{"compound": "WAsBr", "space_group": "P-6m2", "system": "under 2 GPa", "method": "rev-vdW-DF2", "computed VBM–CBM gap [eV]": 0.0}
{"compound": "ZnFeNiO4", "space_group": "Imma", "method": "PBEsol", "net magnetic moment μ [μB per atom]": 0.0}
{"compound": "gallium phosphide", "system": "-1% [110] uniaxial strain", "method": "PBE+D3", "hole conductivity effective mass (directional harmonic mean) [m_0]": 0.227, "energy relative to the unstrained structure [meV/atom]": 0.898, "uniaxial normal stress (compression negative) [GPa]": -1.367, "measured": "unstrained GaP (F-43m): hole mass = 0.6 m_e (weighted average)"}
{"compound": "TaNbO₅ (tantalum niobium oxide)", "space_group": "P2/m", "system": "under 20 GPa", "method": "r2SCAN", "CBM effective mass [m_0]": 1.03}
{"compound": "intermetallic Mg₂ScTa", "space_group": "Pmm2", "system": "(001) plane strained biaxially by +1.6%", "method": "PBE", "DOS near EF (about ±0.2 eV) [states/eV per atom]": 0.919}
{"compound": "WSSe", "space_group": "P-3m1", "system": "+2% biaxial strain in the (0001) plane, other dimensions held", "method": "GFN1-xTB (tight binding)", "CBM effective mass [m_0]": 0.62}
{"compound": "InGa2N3", "space_group": "Cmc21", "system": "-0.5% uniaxial strain along [100]", "method": "GFN1-xTB (tight binding)", "energy relative to the unstrained structure [meV/atom]": 0.135, "uniaxial normal stress (compression negative) [GPa]": -0.613}
{"compound": "Pt₄GeSi₃", "space_group": "Cmc2₁", "system": "biaxially strained by +1% in the (001) plane, cell otherwise fixed", "method": "PBE", "DOS near EF (about ±0.4 eV) [states/eV per atom]": 0.278, "energy relative to the unstrained structure [meV/atom]": 3.553, "half-trace of the in-plane stress tensor (compression negative) [GPa]": 3.451}
{"compound": "ZrSnS2Se2", "space_group": "P3m1", "method": "PBE+D3(BJ)", "V/N [Å³ per atom]": 24}
{"compound": "Au4In7Sb", "space_group": "Amm2", "system": "at 2 GPa", "method": "PBEsol", "DOS near EF (about ±0.4 eV) [states/eV per atom]": 0.317}
{"compound": "MgZn₆O₇ (magnesium zinc oxide)", "space_group": "Imm2", "method": "PBE", "CBM effective mass [m_0]": 0.17}
{"compound": "GeBi2Te4", "space_group": "I-4m2", "method": "PBEsol", "V/N [Å³ per atom]": 34, "measured": "GeBi2Te4 (R-3m): volume = 29.61 Å³/atom (diffraction)"}
{"compound": "GaIn₃As₂Sb₂", "space_group": "P-4m2", "method": "LDA", "remark": "doubtful: it includes the strain energy of another functional's geometry", "ΔEf [eV/atom]": -0.1}
{"compound": "CoNiBr₄ (cobalt nickel bromide)", "system": "2D slab, +0.75% equibiaxial in-plane strain", "method": "LDA+U", "largest atomic spin magnetic moment [μ_B]": 2.632}
{"compound": "SnSi₃C₂Ge₂", "space_group": "Cmm2", "system": "under 2.5 GPa", "method": "PBEsol", "V/N [Å³ per atom]": 16}
{"compound": "intermetallic MnFe₂Pd₄Pt₅", "space_group": "Pmm2", "system": "at the lattice parameters of MnFe₂Pd₄Ni₅", "method": "LDA", "net magnetic moment μ [μB per atom]": 1.0}
{"compound": "w-boron nitride", "space_group": "P6₃mc", "system": "-2.4% [11-20] uniaxial strain", "method": "PBE", "V/N [Å³ per atom]": 6, "measured": "unstrained BN (F-43m): volume = 5.91 Å³/atom (diffraction)"}
{"compound": "Cs₄Cl₃Br", "space_group": "Pmmm", "method": "MACE-MPA-0 (machine-learned potential)", "remark": "without LO-TO splitting", "highest-frequency Γ mode without LO–TO splitting [cm^-1]": 146}
{"compound": "intermetallic W₂PtAl₅", "space_group": "P4/mmm", "method": "PW91", "DOS near EF (about ±0.2 eV) [states/eV per atom]": 0.520}
{"compound": "CaPd2As2", "space_group": "I4/mmm", "method": "MACE-MPA-0 (machine-learned potential)", "ΔEf [eV/atom]": -0.7}
{"compound": "VWO4", "space_group": "Cmmm", "system": "on the lattice of NbWO4", "method": "PBEsol", "DOS near EF (about ±0.2 eV) [states/eV per atom]": 0.572, "spin polarization ratio near the Fermi energy [%]": 19.38}
{"compound": "Zr2S2SeTe", "space_group": "P3m1", "method": "PBE+D3(BJ)", "ΔEf [eV/atom]": -1.4}
{"compound": "orthorhombic calcium chloride", "space_group": "Pnnm", "system": "(100) plane strained biaxially by -2%", "method": "PBEsol", "a-axis lattice constant [Å]": 6.319, "unit cell dimension b [Å]": 6.274, "c-axis length [Å]": 4.043, "crystal density [g/cm^3]": 2.299, "⟨dNN⟩ [Å]": 2.700, "minimum first-shell distance around Cl [Å]": 2.700, "measured": "CaCl2 (Pnnm): a = 6.261, b = 6.429, c = 4.167 Å (298 K, X-ray powder diffraction, on the paper's own axes); unstrained CaCl2 (C35, Pnnm): density = 2.152 g/cm³"}
{"compound": "defect chalcopyrite mercury gallium selenide", "method": "PBE", "V/N [Å³ per atom]": 27}
{"compound": "intermetallic FePt₄Co₃", "space_group": "P-4m2", "method": "PBEsol", "a-axis lattice constant [Å]": 3.741, "c-axis length [Å]": 7.444, "crystal density [g/cm^3]": 16.15, "⟨dNN⟩ [Å]": 2.574, "minimum first-shell distance around Co [Å]": 2.542, "longest Co–neighbour distance in the first coordination sphere [Å]": 2.713}
{"compound": "SnGeO₄", "space_group": "P2₁/c", "system": "(001) plane strained biaxially by +1.6%", "method": "HSE06@PBE", "computed VBM–CBM gap [eV]": 2.1}
{"compound": "CsCoF₃ (cesium cobalt fluoride)", "space_group": "C2", "method": "PBE+U", "ΔEf [eV/atom]": -2.6}
{"compound": "MoWS4", "space_group": "P-6m2", "system": "+1% biaxial strain in the (0001) plane", "method": "PET-MAD-S 1.6+D3(BJ) (machine-learned potential)", "remark": "without LO-TO splitting", "highest-frequency Γ mode without LO–TO splitting [cm^-1]": 437}
{"compound": "SrMgVO₄ (strontium magnesium vanadium oxide)", "space_group": "I4mm", "method": "PBEsol", "remark": "doubtful: it includes the strain energy of another functional's geometry", "ΔEf [eV/atom]": -2.6}
{"compound": "GaAl₇N₈ (gallium aluminum nitride)", "space_group": "Pm", "method": "PBE", "a-axis lattice constant [Å]": 5.436, "unit cell dimension b [Å]": 3.139, "c-axis length [Å]": 10.10, "crystal density [g/cm^3]": 3.571, "⟨dNN⟩ [Å]": 1.905, "β (conventional cell) [deg]": 90.01}
{"compound": "CoNiAl2", "space_group": "P4/mmm", "method": "PBE", "ΔEf [eV/atom]": -0.6}
{"compound": "MgBaSeTe", "space_group": "R3m", "method": "PBE", "remark": "without LO-TO splitting", "highest-frequency Γ mode without LO–TO splitting [cm^-1]": 209}